First-principles data

## MnIrB4 in Pmm2, (110) surface, 7.3 Å film
DFT (PBE) results
remark: doubtful
electron work function: 5.22 eV

## hexagonal VSe(112̄0) in P6₃/mmc, 3.6 Å film
PW91 results
remark: not the ground state
electron work function: 4.47 eV

## Ga2AsI in Cm, sheet, 2 layers
r2SCAN+D3(BJ) results
remark: doubtful
electron work function: 4.41 eV

## NiSi, film with its surfaces parallel to the (100) planes, about 10 Å thick, with Al for the outermost Si
DFT-LDA results
electron work function: 4.09 eV

## cubic PaSO(110) in F4̄3m, 4.2 Å film
r2SCAN meta-GGA results
remark: doubtful: the cells may differ in a second way, such as a distortion that only some of them made, so their differences needn't come from the stated change
electron work function: 3.72 eV

## PdAg3 in Pnnm, (100) surface, 10.0 Å film
DFT (PBE) results
electron work function: 4.56 eV

## Ag₃Sn, film with its surfaces parallel to the (100) planes, about 7 Å thick, with Pd for the outermost Ag
DFT (PBE) results
electron work function: 4.43 eV

## HfTaPtSe6, As substituting for Se (next to 1 Hf and 2 Ta) in a sheet, 1 in 18
DFT (PBE) results
electron work function: 4.80 eV

## TaW, film with its surfaces parallel to the (100) planes, about 11 Å thick, with Nb for the outermost Ta
DFT (PBE) results
electron work function: 3.95 eV

## monoclinic FeNiB₂(010) in P2₁/m, 10.6 Å film
r2SCAN meta-GGA results
electron work function: 5.29 eV

## orthorhombic NbW₂Mo(010) in Cmm2, 6.7 Å film
r2SCAN meta-GGA results
electron work function: 4.74 eV

## Pt(110), 8.4 Å film
DFT-LDA results
electron work function: 5.78 eV
lab value: work function = 5.4 eV ((110) face)

## trigonal AgCu(112̄0) in P3m1, 8.2 Å film
r2SCAN meta-GGA results
electron work function: 4.19 eV

## rhombohedral LiMoC₂(112̄0) in R3̄m, 4.6 Å film
DFT-LDA results
electron work function: 5.06 eV

## CaGe, film with its surfaces parallel to the (001) planes, about 8 Å thick, with Gd for the outermost Ca
DFT (PBE) results
electron work function: 2.96 eV

## NiAs-type NiBi(101̄0), 14.2 Å film
DFT-LDA results
electron work function: 4.44 eV